Compound  Symmetry  Case  Method  Remark  Result  observed
Hf2SnS5Se  P3m1  Te substituting for Se, 1 in 4  r²SCAN+D3(BJ)  -  substitution energy 1.0 eV  -
trigonal Co1 Cu3 Ni4  P3m1  -  HSE06 hybrid DFT  -  density of states within about 0.4 eV of the Fermi level 0.290 states/eV per atom; spin polarisation near the Fermi level -20.41 %; largest spin moment on one atom 2.118 μB  -
Ag8CuSn2  C2/m  -  HSEsol  -  volume 17 Å³/atom  -
Ca3LaAl8  R3m  neutral Al vacancy (site 2 of 4), 48-atom cell, from the pure elements  PET-OMat-S (machine-learned potential)  -  defect formation energy 1.3 eV  -
cubic chromium metal  Pm$\bar{3}$n  Ta substitutional (TaCr) (14-fold site), sublattice concentration 1/32  HSE06 hybrid DFT  -  substitution energy 0.6 eV  -
Sr3MgIn2  P4/mmm  (110) surface, 5.7 Å film  DFT (PBEsol)  doubtful: this method may have relaxed the cell to another structure than the given one  work function 2.8 eV  -
tetragonal ordered Sn$_{0.5}$Ge$_{0.5}$Si$_{2}$N$_{4}$  I$\bar{4}$  neutral Sn vacancy (VSn), supercell of 56 atoms  HSE06 hybrid DFT  doubtful: two programs disagree under PBEsol  largest spin moment on one atom 0.588 μB  -
triclinic Ba1 N3 W1  P1  O at the N position (ON) (site 5 of 6), sublattice concentration 1/18  DFT (PBEsol)  -  substitution energy -2.9 eV  -
rhombohedral Hf1 S3 Se3 Sn2  R3  2D sheet, 3 monolayers  HSEsol  doubtful  ionization energy 6.3 eV  -
full-Heusler ZrNi$_{2}$Ga  -  (110) surface plane, t$_{film}$ = 6.4 Å  r2SCAN meta-GGA  doubtful  density of states within about 0.2 eV of the Fermi level 0.504 states/eV per atom  -
InNbO4  P2/c  -  SevenNet-0 (machine-learned potential)  -  volume 13 Å³/atom  volume = 11.96 Å³/atom (diffraction)
triclinic Ga1 Pt2 Sn2 Y2  P1  -  PET-MAD-S 1.6 (machine-learned potential)  -  energy of mixing from Y2Pt2Ga3 and Y2Pt2Sn3 in the C2/m structure -5.176 meV/atom  -
rhombohedral Au2 Li1 Sn3 Sr3  R32  -  r2SCAN meta-GGA  -  calculated band gap 0.0 eV  -
tetragonal Mg2 Nb1 Pd3  P4/mmm  (101) surface plane, t$_{film}$ = 5.6 Å  PET-OMat-S (machine-learned potential)  -  surface energy 1.5 J/m2  -
rhombohedral C1 Sc3  R$\bar{3}$m  (11$\bar{2}$0) surface plane, t$_{film}$ = 4.9 Å  r²SCAN+rVV10  doubtful: it includes the strain energy of another functional's geometry  surface energy 1.7 J/m2  -
orthorhombic Cu2 O5 Y2  Pnma  Ag at the Cu position (AgCu) (4-fold site), sublattice concentration 1/8  r2SCAN meta-GGA  -  lattice constant a 6.219 Å; lattice constant b 11.20 Å; lattice constant c 7.125 Å; mean distance from the doped site to its 4 nearest neighbours 2.251 Å; change in volume per atom 0.612 %  -
RaHN  I4mm  neutral Ra vacancy, 24-atom cell  DFT (PBEsol)  doubtful: the moment doesn't fit the electron count, so bands are partly filled on this k-mesh  calculated widest gap near the Fermi level 0.865 eV; calculated gap between filled and empty levels 0.000 eV  -
Ti2TaIr  -  (110) film, about 9 Å thick, with Rh for the outermost Ir  DFT (PBEsol)  -  mean distance to the nearest neighbour 2.620 Å; height between the outermost atoms 6.625 Å; distance from a replaced site to the nearest atom of the rest of the film 2.531 Å  -
trigonal Cl6 Li1 Ti1 Tl2  P$\bar{3}$m1  (10$\bar{1}$0) surface plane, t$_{film}$ = 5.9 Å  PET-OMat-S (machine-learned potential)  -  surface energy 0.0 J/m2  -
tetragonal Hf2 Pd9 Pt3 Sc2  I4/mmm  -  MS0  doubtful: it includes the strain energy of another functional's geometry  energy of formation -1.0 eV/atom  -
BaCa2P2  P-3m1  (10-11) surface, 10.8 Å film  optB88-vdW  -  ionization energy 3.3 eV  -
τ-manganese aluminum  -  Nb at the Al position (NbAl), 12.5% Nb substitution  HISS  -  density of states within about 0.4 eV of the Fermi level 0.281 states/eV per atom; spin polarisation near the Fermi level -12.74 %; net spin moment of the cell 29.05 μB; largest spin moment on one atom 4.137 μB  -
tetragonal Au1 Cu5 Pt2  I4/mmm  Pd at the Cu position (PdCu) (next to 8 Cu and 4 Pt), sublattice concentration 1/20  DFT (PBEsol)  -  substitution energy -0.1 eV  -
Ba3SrSn2Te6  P1  -  PET-MAD-S 1.6 (machine-learned potential)  -  energy of formation -1.5 eV/atom  -